Computed values

InI, 2D form, under an in-plane biaxial strain of +1.6% by GGA-PBEsol -> ionization potential (IP) 4.82 eV
rock-salt RbBr [Fm-3m, no. 225] by SevenNet-l3i5 (machine-learned potential) -> volume 43.7 Å^3/atom; vs lab value: volume 40.65 Å³/atom (diffraction)
FeCo<sub>3</sub> [Pm-3m, no. 221] by GGA-PBEsol -> a-axis length 3.484 angstrom, crystal density 9.135 g/cc, mean NN distance 2.464 angstrom
Mg3Pd3As4 [P-43m] by MACE-MPA-0 (machine-learned potential) -> wavenumber of the lowest-lying optical phonon at the Brillouin zone centre (negative if imaginary) 14.60 1/cm
zinc-blende SiGe [F-43m] by PET-OMAD-S (machine-learned potential) (remark: without LO-TO splitting) -> maximum zone-center phonon frequency (no LO-TO splitting) 403 1/cm; vs lab value: Si0.5Ge0.5 (diamond-type random alloy, Fd-3m): highest zone-centre phonon 490 cm⁻¹ (film, 300 K, Raman scattering)
Ni<sub>2</sub>Si [Fm-3m, no. 225] by MACE-MPA-0 (machine-learned potential) -> formation energy per atom -0.40 eV atom⁻¹; vs lab value: Ni2Si (anti-PbCl2 type, low-temperature form, Pnma): formation enthalpy -132 kJ/mol (298 K)
NbSSe [P63mc], at 1 GPa by GFN1-xTB (tight binding) -> volume 16.4 Å^3/atom
Ga<sub>3</sub>PAs<sub>2</sub> [Imm2, no. 44], under uniaxial strain of -0.75% in the [001] direction by HSE06@PBE -> calculated band gap E<sub>g</sub> 1.35 eV
InCu7O4 [C2/m] by MACE-MPA-0 (machine-learned potential) -> volume 14.4 Å^3/atom
ScInAlN<sub>3</sub> [I4mm, no. 107], (001) biaxial strain, ε = +1.5% by GGA-PBEsol -> strain energy 4.939 meV/atom, average in-plane normal stress (+ tensile, − compressive) 4.749 GPa
Ga<sub>3</sub>AlN<sub>4</sub> [P3m1, no. 156] by GGA-PBEsol -> a-axis length 3.164 angstrom, c-axis length 20.55 angstrom, crystal density 5.446 g/cc, mean NN distance 1.925 angstrom
TiSn<sub>3</sub>S<sub>5</sub>Se<sub>3</sub> [P3m1, no. 156], +2.4% strain along [1-100], no Poisson relaxation by PBE+D3(BJ) -> uniaxial stress (+ tensile, − compressive) 2.719 GPa
14H-SiC, (10-10) biaxial strain, ε<sub>∥</sub> = +1.5%, ε<sub>⊥</sub> = 0 by r²SCAN -> calculated band gap E<sub>g</sub> 2.03 eV; vs lab value: unstrained SiC (phase not stated): band gap 2.9 eV
Ga3Al4P2As5 [Cm], -3% biaxial strain in the (010) plane, other dimensions held by HSE06@PBE -> calculated lowest direct bandgap 2.116 eV
Si<sub>2</sub>GeO<sub>6</sub> [C222, no. 21], under uniaxial strain of +1% in the [100] direction by rigid-ion Morse (force field) -> volume 14.9 Å^3/atom
Sb<sub>6</sub>SSe<sub>4</sub>Te<sub>4</sub>, 2D form by GGA-PBEsol -> formation energy per atom -0.18 eV atom⁻¹
ScInN2 [P-3m1], +2.4% uniaxial strain along [0001] by PET-MAD-S 1.6 (machine-learned potential) -> volume 12.1 Å^3/atom
ZrTi<sub>7</sub>Si<sub>8</sub> [Amm2, no. 38], (100) biaxial strain, ε = -0.8% by PET-OMAD-S (machine-learned potential) -> volume 14.6 Å^3/atom
Rb<sub>6</sub>Cl<sub>5</sub>Br [Cmmm, no. 65] by GGA-PBEsol -> formation energy per atom -1.94 eV atom⁻¹
SnSSe, 2D form, under an in-plane biaxial strain of +1.2% by rev-vdW-DF2 -> wavenumber of the lowest-lying optical phonon at the Brillouin zone centre (negative if imaginary) 125.8 1/cm
cadmium lead zirconium sulfide (CdPbZr2S6) [Pmm2] by r²SCAN -> calculated band gap E<sub>g</sub> 1.25 eV
WMoSe<sub>2</sub>Te<sub>2</sub> [P-6m2, no. 187], (0001) biaxial strain, ε = +1% by rev-vdW-DF2 -> calculated band gap E<sub>g</sub> 0.64 eV
NaLaSn2O6 [P4/mmm] by r²SCAN -> volume 13.2 Å^3/atom
zinc-blende GaP [F-43m] by MS2 -> calculated band gap E<sub>g</sub> 1.95 eV; vs lab value: band gap 2.26 eV (approximate)
TaWGe<sub>2</sub>Si<sub>2</sub> [Cm, no. 8] by PET-OMAD-S (machine-learned potential) -> bulk elastic modulus 179 GPa
MgZnTe<sub>2</sub> [R3m, no. 160], under an applied pressure of 1.5 GPa by PET-MAD-S 1.6 (machine-learned potential) -> volume 30.0 Å^3/atom
Sr<sub>2</sub>MgWO<sub>6</sub> [P4/mcc, no. 124] by r²SCAN -> volume 12.6 Å^3/atom
rock-salt CsF [Fm-3m] by DFT-LDA -> ν (Hill average) 0.341, longitudinal acoustic velocity (polycrystalline average) 3.130 km/s, shear sound speed (polycrystalline) 1.536 km/s, elastic Debye temperature θ<sub>D</sub> 176.6 K; vs lab value: Poisson's ratio 0.318 (Voigt-Reuss-Hill average of Haussühl's measured elastic constants), Debye temperature 245 K
AlGaAs<sub>2</sub> [P3m1, no. 156], in the AlGaP<sub>2</sub> lattice by GW (G0W0@LDA) -> calculated lowest direct bandgap 1.942 eV
InAlO3 [P63/mmc], -1% uniaxial strain along [0001] by GGA-PBEsol -> calculated band gap E<sub>g</sub> 2.28 eV
TiCoZn<sub>2</sub> [Fm-3m, no. 225] by MACE-MPA-0 (machine-learned potential) -> volume 13.4 Å^3/atom
Sr<sub>2</sub>ZrSnO<sub>6</sub> [P4/mbm, no. 127] by GGA-PBE -> energy difference ΔE with respect to the I4/m ordered configuration 8.973 meV/atom